Calculated properties

Within GGA-PBE, FeBaF4 in Cmc2_1 (FM) is found to have a unit-cell parameter a of 4.344 Å, a b of 15.21 Å, a c-axis lattice parameter of 5.803 Å, a volumetric mass density of 4.664 g/cc and a mean nearest-neighbour distance of 2.151 Å. Experiment gives FeBaF4 (Cmc21) a = 4.24, b = 14.873, c = 5.834 Å (diffraction, on the paper's own axes) and a density of 4.74 g/cm³.

Zn3Mg3S5Se in P3m1 was studied in r²SCAN, where its unit-cell parameter a equals 3.937 Å, its c-axis lattice parameter equals 19.36 Å, its volumetric mass density equals 3.249 g/cc and its mean nearest-neighbour distance equals 2.379 Å.

Within GGA-PBE, ZrHfCN in R3m is found to have a unit-cell parameter a of 3.269 Å, a c-axis lattice parameter of 16.05 Å, a volumetric mass density of 9.923 g/cc, a mean nearest-neighbour distance of 2.300 Å, a minimum first-shell distance around Hf of 2.289 Å and a longest center-to-vertex distance in the Hf coordination polyhedron of 2.305 Å.

Within rev-vdW-DF2, PbSi2S in Cm (at a pressure of 1.5 GPa) is found to have a unit-cell parameter a of 15.96 Å, a b of 3.253 Å, a c-axis lattice parameter of 11.34 Å, a volumetric mass density of 5.634 g/cc and a mean nearest-neighbour distance of 2.416 Å.

ZrCdCSe in P3m1 (-1% [0001] uniaxial strain) was studied in GGA-PBE, where its unit-cell parameter a equals 4.030 Å, its c-axis lattice parameter equals 6.525 Å, its volumetric mass density equals 5.331 g/cc, its mean nearest-neighbour distance equals 2.229 Å, its minimum first-shell distance around Cd equals 2.349 Å and its longest center-to-vertex distance in the Cd coordination polyhedron equals 2.349 Å.

W3Ta2N5 in Cm ((010) plane strained biaxially by +3%) was studied in r²SCAN, where its unit-cell parameter a equals 12.96 Å, its b equals 2.845 Å, its c-axis lattice parameter equals 5.961 Å, its volumetric mass density equals 14.96 g/cc, its mean nearest-neighbour distance equals 2.223 Å and its minimum first-shell distance around Ta equals 2.231 Å.

Within GGA-PBE, In8N7As in Cm is found to have a unit-cell parameter a of 24.86 Å, a b of 3.628 Å, a c-axis lattice parameter of 6.403 Å, a volumetric mass density of 6.493 g/cc, a mean nearest-neighbour distance of 2.213 Å and a conventional unit cell angle β of 104.8 deg.

CrWP2Cl2 in P-6m2 was studied in rev-vdW-DF2, where its unit-cell parameter a equals 2.959 Å, its c-axis lattice parameter equals 12.88 Å, its volumetric mass density equals 6.269 g/cc, its mean nearest-neighbour distance equals 2.443 Å, its minimum first-shell distance around Cl equals 2.527 Å and its longest center-to-vertex distance in the Cl coordination polyhedron equals 2.527 Å.

VTaSe4 in P-6m2 (-2% biaxial strain in the (0001) plane) was studied in PBE+D3(BJ), where its unit-cell parameter a equals 3.300 Å, its c-axis lattice parameter equals 12.57 Å, its volumetric mass density equals 7.671 g/cc, its mean nearest-neighbour distance equals 2.527 Å, its minimum first-shell distance around V equals 2.482 Å and its longest center-to-vertex distance in the V coordination polyhedron equals 2.482 Å.

Within PBE+D3(BJ), SnGeSSe3 in Pm ((001) plane strained biaxially by +1.6%) is found to have a unit-cell parameter a of 6.459 Å, a b of 3.743 Å, a c-axis lattice parameter of 11.53 Å, a volumetric mass density of 5.485 g/cc, a mean nearest-neighbour distance of 2.601 Å and a minimum first-shell distance around Ge of 2.493 Å.

Within GGA-PBE, CuTaS2 in P6_3mc ((0001) plane strained biaxially by -1.5%) is found to have a unit-cell parameter a of 3.325 Å, a c-axis lattice parameter of 13.48 Å, a volumetric mass density of 7.939 g/cc, a mean nearest-neighbour distance of 2.310 Å, a minimum first-shell distance around S of 2.210 Å and a longest center-to-vertex distance in the S coordination polyhedron of 2.512 Å.

Within GGA-PBEsol, HfAl2CaO6 in R32 (at a pressure of 12 GPa) is found to have a unit-cell parameter a of 5.140 Å, a c-axis lattice parameter of 12.21 Å, a volumetric mass density of 6.572 g/cc, a mean nearest-neighbour distance of 1.904 Å, a minimum first-shell distance around O of 1.830 Å and a longest center-to-vertex distance in the O coordination polyhedron of 2.032 Å.

Within GGA-PBE, PdPt3Ge2Si2 in Pm (+2.4% biaxial strain in the (001) plane) is found to have a unit-cell parameter a of 5.937 Å, a b of 3.715 Å, a c-axis lattice parameter of 5.968 Å, a volumetric mass density of 11.27 g/cc, a mean nearest-neighbour distance of 2.488 Å and a minimum first-shell distance around Si of 2.438 Å.

Mn2AgF6 in P321 was studied in PBE+U, where its unit-cell parameter a equals 9.467 Å and its c-axis lattice parameter equals 4.772 Å.

Cu2Al2Se3Te in C2 was studied in GGA-PBE, where its unit-cell parameter a equals 12.71 Å, its b equals 5.766 Å, its c-axis lattice parameter equals 5.773 Å, its volumetric mass density equals 4.777 g/cc, its mean nearest-neighbour distance equals 2.460 Å and its conventional unit cell angle β equals 116.3 deg.

BiLaBaCl8 in C2 (-1% [010] uniaxial strain) was studied in GGA-PBEsol, where its unit-cell parameter a equals 8.616 Å, its b equals 12.47 Å, its c-axis lattice parameter equals 5.385 Å, its volumetric mass density equals 4.536 g/cc, its mean nearest-neighbour distance equals 2.853 Å and its minimum first-shell distance around La equals 2.838 Å.

Within GGA-PBEsol, rock-salt YSe (at a pressure of 1 GPa) is found to have a unit-cell parameter a of 5.671 Å, a volumetric mass density of 6.115 g/cc, a mean nearest-neighbour distance of 2.835 Å, a minimum first-shell distance around Se of 2.835 Å, a longest center-to-vertex distance in the Se coordination polyhedron of 2.835 Å and a ΔV/V of -1.110 %. When YSe (Fm-3m) at ambient pressure is measured, a = 5.711 Å.

Within GGA-PBE, BiTiBaKO6 in F-43m (at a pressure of 12 GPa) is found to have a unit-cell parameter a of 8.033 Å, a volumetric mass density of 6.781 g/cc and a mean nearest-neighbour distance of 2.134 Å.

15R-ZnS in R3m was studied in GGA-PBE, where its unit-cell parameter a equals 3.849 Å, its c-axis lattice parameter equals 47.22 Å, its volumetric mass density equals 4.007 g/cc, its mean nearest-neighbour distance equals 2.357 Å, its minimum first-shell distance around Zn equals 2.357 Å and its longest center-to-vertex distance in the Zn coordination polyhedron equals 2.363 Å. Experiment gives it a = 3.82, c = 46.8 Å (15R, hexagonal axes). Experiment gives ZnS (phase not stated) a density of 4.04 g/cm³.

Within r²SCAN, Ru3MoZr2Si3 in Amm2 (+2% [100] uniaxial strain) is found to have a unit-cell parameter a of 3.795 Å, a b of 10.89 Å, a c-axis lattice parameter of 6.655 Å, a volumetric mass density of 8.043 g/cc, a mean nearest-neighbour distance of 2.528 Å and a minimum first-shell distance around Si of 2.410 Å.

Within GGA-PBEsol, Ru2GdGe2 in I4/mmm ((001) plane strained biaxially by -0.5%) is found to have a unit-cell parameter a of 4.191 Å, a c-axis lattice parameter of 9.903 Å, a volumetric mass density of 9.636 g/cc, a mean nearest-neighbour distance of 2.577 Å, a minimum first-shell distance around Gd of 3.227 Å and a longest center-to-vertex distance in the Gd coordination polyhedron of 3.674 Å. When unstrained Ru2GdGe2 (I4/mmm) is measured, a = 4.232, c = 9.88 Å (single crystal, 300 K, single-crystal X-ray diffraction).

Within r²SCAN, β-Zr in Im-3m is found to have a unit-cell parameter a of 3.580 Å, a volumetric mass density of 6.605 g/cc, a mean nearest-neighbour distance of 3.100 Å and a shortest Zr–X distance (X any atom) of 3.100 Å. When it is measured, a = 3.62 Å (β, bcc, phase stable above 867 C) and the density is 6.44 g/cm³ (β, bcc, high-temperature phase).

Within PBE+D3(BJ), MoNb3S8 in R3m is found to have a unit-cell parameter a of 6.535 Å, a c-axis lattice parameter of 17.56 Å, a volumetric mass density of 4.840 g/cc and a mean nearest-neighbour distance of 2.432 Å.

Within GGA-PBEsol, TiZr2HfO8 in C222 (-1.6% [001] uniaxial strain) is found to have a unit-cell parameter a of 5.604 Å, a b of 10.45 Å, a c-axis lattice parameter of 5.476 Å, a volumetric mass density of 5.560 g/cc, a mean nearest-neighbour distance of 2.001 Å and a minimum first-shell distance around Zr of 2.027 Å.

Within GGA-PBEsol, Hg3Sb in Pmmm is found to have a unit-cell parameter a of 3.218 Å, a b of 5.347 Å, a c-axis lattice parameter of 5.679 Å, a volumetric mass density of 12.29 g/cc, a mean nearest-neighbour distance of 3.120 Å and a minimum first-shell distance around Sb of 3.120 Å.

Within r²SCAN, BiZnCuS4 in I-4 (at a pressure of 0.5 GPa) is found to have a unit-cell parameter a of 5.331 Å, a c-axis lattice parameter of 11.05 Å, a volumetric mass density of 4.930 g/cc, a mean nearest-neighbour distance of 2.318 Å and a mean distance d_avg of the 4 nearest atoms from the Cu site of 2.270 Å.

Within GGA-PBEsol, GaCu3Ni3Ta in Pmmm (at a pressure of 12 GPa) is found to have a unit-cell parameter a of 3.622 Å, a b of 3.777 Å, a c-axis lattice parameter of 6.650 Å, a volumetric mass density of 11.27 g/cc, a mean nearest-neighbour distance of 2.441 Å and a minimum first-shell distance around Ta of 2.486 Å.

Within GGA-PBEsol, Hf3GeO8 in Pmm2 is found to have a unit-cell parameter a of 3.486 Å, a b of 7.027 Å, a c-axis lattice parameter of 5.247 Å, a volumetric mass density of 9.511 g/cc and a mean nearest-neighbour distance of 1.949 Å.

Mo4S5Se3 in Cm ((100) plane strained biaxially by -3.6%) was studied in PBE+D3(BJ), where its unit-cell parameter a equals 25.55 Å, its b equals 3.081 Å, its c-axis lattice parameter equals 5.333 Å, its volumetric mass density equals 6.319 g/cc, its mean nearest-neighbour distance equals 2.409 Å and its minimum first-shell distance around S equals 2.374 Å.

Mg2SiGeO6 in R3 was studied in GGA-PBE, where its unit-cell parameter a equals 4.977 Å, its c-axis lattice parameter equals 13.20 Å, its volumetric mass density equals 4.315 g/cc and its mean nearest-neighbour distance equals 1.869 Å.

CuAgCo2 in R3m ((0001) plane strained biaxially by +2%) was studied in GGA-PBEsol, where its unit-cell parameter a equals 2.649 Å, its c-axis lattice parameter equals 24.98 Å, its volumetric mass density equals 9.494 g/cc, its mean nearest-neighbour distance equals 2.478 Å, its minimum first-shell distance around Cu equals 2.517 Å and its longest center-to-vertex distance in the Cu coordination polyhedron equals 2.714 Å.

Within GGA-PBEsol, zinc-blende CdS in F-43m (at 4 GPa) is found to have a unit-cell parameter a of 5.724 Å, a volumetric mass density of 5.117 g/cc, a mean nearest-neighbour distance of 2.478 Å, a minimum first-shell distance around S of 2.478 Å, a longest center-to-vertex distance in the S coordination polyhedron of 2.478 Å and a ΔV/V of -5.585 %. In the lab, CdS (cubic, F-43m) at ambient pressure shows a = 5.825 Å (300 K) and a density of 4.82 g/cm³.